Crystal; Symmetry; Case; measured; Method; Remark; Result
Ba2ScTaO6; P4/mmm; -2.4% biaxial strain in the (001) plane; -; r2SCAN; without LO-TO splitting; highest zone-center phonon 722 cm⁻¹
WReS4; -; sheet; -; PW91; -; density of states within about 0.2 eV of the Fermi level 0.533 states/eV per atom
rhombohedral B2NP; R3m; under biaxial strain of +1.5% in the (0001) plane; -; GFN1-xTB (tight binding); without LO-TO splitting; highest zone-center phonon 944 cm⁻¹
orthorhombic ScZrTaV; Pmm2; under biaxial strain of +1.5% in the (001) plane; -; PBEsol; -; volume 19 Å³ per atom
orthorhombic Ti3Zn; Pmm2; under biaxial strain of +0.75% in the (001) plane; -; WC; -; volume 16 Å³ per atom
tetragonal PbCuSe2; P4/mmm; -; -; LDA; -; calculated band gap 0.0 eV
akimotoite (MgSiO3); R-3; -2% uniaxial strain along [0001]; -; PET-OMat-S (machine-learned potential); -; "energy relative to the unstrained cell 3.666 meV/atom; uniaxial stress, positive in tension -6.513 GPa"
trigonal ordered Cd0.5Hg0.25Zn0.25S; P3m1; P3m1-type order, 30% pairs of dissimilar atoms; -; PBE+D3; -; hole mass (harmonic mean over directions) 0.375 m_e
rhombohedral ordered Ga0.2Sc0.4In0.4N; R3m; -; -; PET-OMAD-S+D3(BJ) (machine-learned potential); -; "shear modulus (Hill average) 102.0 GPa; Young's modulus (Hill average) 262.1 GPa; elastic constant C11 360.1 GPa; elastic constant C12 146.3 GPa; elastic constant C13 112.4 GPa; elastic constant C33 367.7 GPa"
anatase TiO2; I4_1/amd; +1% uniaxial deformation along [110]; unstrained TiO2 (I41/amd): volume = 11.36 Å³/atom (diffraction); PBE; -; volume 12 Å³ per atom
InGaAlP3; Cm; -; -; r2SCAN; doubtful; electron effective mass 0.36 electron masses
cubic In2NiAg; F-43m; -; -; PBEsol; without LO-TO splitting; highest zone-center phonon 163 cm⁻¹
monoclinic Ba2SnRuO6; C2/m; -; -; MACE-MPA-0 (machine-learned potential); -; "shear modulus (Hill average) 56.08 GPa; Young's modulus (Hill average) 145.2 GPa; Poisson's ratio (Hill average) 0.294; longitudinal speed of sound in a polycrystal 5.349 km/s; transverse speed of sound in a polycrystal 2.886 km/s; elastic Debye temperature 392.8 K"
cubic LaGeAlTiO6; F-43m; -; -; MACE-MPA-0 (machine-learned potential); without LO-TO splitting; highest zone-center phonon 798 cm⁻¹
cubic MnPtNi6; Fm-3m; under biaxial strain of +2.4% in the (111) plane; -; PBEsol; -; "density of states within about 0.2 eV of the Fermi level 1.196 states/eV per atom; spin polarisation near the Fermi level -46.92 %; largest spin moment on one atom 3.504 μB; energy relative to the unstrained cell 17.06 meV/atom; mean in-plane stress, positive in tension 9.615 GPa"
ZrSnSSe3; P3m1; +2.4% biaxial strain in the (0001) plane, other dimensions held; -; SevenNet-l3i5+D3(BJ) (machine-learned potential); -; "energy relative to the unstrained cell 11.04 meV/atom; mean in-plane stress, positive in tension 2.815 GPa"
orthorhombic SrY2CoO5; Immm; ↑↓↑↓ spin stacking of (110) planes; -; r2SCAN; doubtful: it includes the strain energy of another functional's geometry; energy relative to the ferromagnetic start -150.4 meV per Co atom
hexagonal AgMnP; P-62m; -; -; PBE; -; magnetic moment 1.3 μB per atom
rhombohedral Pb6MgSe7; R-3m; -; -; r2SCAN; -; calculated band gap 0.5 eV
monoclinic ordered Sn0.4Ge0.6; Cm; -; -; r2SCAN; -; "lattice constant a 14.13 Å; lattice constant b 4.272 Å; lattice constant c 10.45 Å; density 5.497 g/cm³; mean distance to the nearest neighbour 2.535 Å; β of the conventional cell 119.3 °"
CuO; P42/mmc; +1.5% biaxial strain in the (100) plane; -; PBEsol; -; "density of states within about 0.2 eV of the Fermi level 0.555 states/eV per atom; mean Fermi velocity 3.004 10⁵ m/s; energy relative to the unstrained cell 3.929 meV/atom; mean in-plane stress, positive in tension 4.496 GPa"
orthorhombic CaSn; Cmcm; lattice parameters set to CaAg values; -; r2SCAN; doubtful; mean Fermi velocity 4.619 10⁵ m/s
KCuI3; P63/mmc; -; -; PBEsol; -; "density 4.812 g/cm³; mean distance to the nearest neighbour 2.966 Å; lattice constant a 7.564 Å; lattice constant c 6.733 Å; mean distance from the K site to its 12 nearest neighbours 3.896 Å"
monoclinic ordered Sn0.5Si0.5O2; P2_1; -; -; PBEsol; -; electron effective mass 0.53 electron masses
tetragonal GePb3; P-4m2; -; -; SCAN; -; density of states within about 0.2 eV of the Fermi level 0.289 states/eV per atom
tetragonal Pb2ZrSnO6; P4mm; -; -; PBEsol; -; "density 8.493 g/cm³; mean distance to the nearest neighbour 2.141 Å; lattice constant a 4.121 Å; lattice constant c 8.294 Å; mean distance from the Sn site to its first shell of neighbours 1.988 Å"
rhombohedral HfZr3WC5; R3m; +1.5% uniaxial deformation along [11-20]; -; PBEsol; -; mean transverse strain -0.329 %
Cr6AlSiC4; P-6m2; -; -; PBEsol; -; formation energy -0.1 eV per atom
orthorhombic FePt2Ni; Cmmm; under biaxial strain of -1% in the (001) plane; -; PBEsol; -; "density of states within about 0.4 eV of the Fermi level 1.170 states/eV per atom; largest spin moment on one atom 2.933 μB; energy relative to the unstrained cell 3.537 meV/atom; mean in-plane stress, positive in tension -4.263 GPa"
H2CdO2; -; sheet, -1% biaxial strain in its plane; -; HSE06@PBE; -; ionization energy 5.6 eV
Zr5C2N3; C2/m; +1.5% uniaxial strain along [100]; -; PBE; -; density of states within about 0.2 eV of the Fermi level 0.285 states/eV per atom
monoclinic HfZrNiP; Pm; -; -; PBE; -; mean distance from the Ni site to its 2 nearest neighbours 2.311 Å